crystal	symmetry	system	method	V/N [Å3/atom]	expt.
Y2Se3	C2/c	-	r2SCAN	28.9	-
Zr3InC	Pm-3m	-	PBEsol	18.5	-
HfMoNi2Ge4	P4mm	-	PBEsol	14.7	-
SrLaCdIn	F-43m	-	r2SCAN+SOC	31.8	-
PtB	I4/mmm	-	r2SCAN	13.7	PtB (P63/mmc): volume = 9.91 Å³/atom (diffraction)
In7Sn2	P-31m	(11-20) plane strained biaxially by +0.8%	PET-OMat-S (machine-learned potential)	27.8	-
MgScPt	I4mm	-	PET-OMat-S (machine-learned potential)	18.9	-
Al2B3N5	R3m	pressurized to 10 GPa	LAK	7.5	-
Nb2Se5	C2/m	-	r2SCAN	34.4	-
MgZn4Se5	I-4m2	-	r2SCAN+D4	23.2	-
LaAuZnAl2	I-4m2	-	HSE06	20.7	-
K2NaLiSSe	Pmm2	-	PET-OMAD-S (machine-learned potential)	24.8	-
RbGaIn2Cl6	R3	-	PBEsol	30.0	-
In2Al5Sb4As3	R3m	at 2 GPa	r2SCAN	27.3	-
MgYCu2	Fm-3m	-	HSE06	18.6	-
HfGeS	P4/nmm	-	HISS	17.1	volume = 17.25 Å³/atom (diffraction)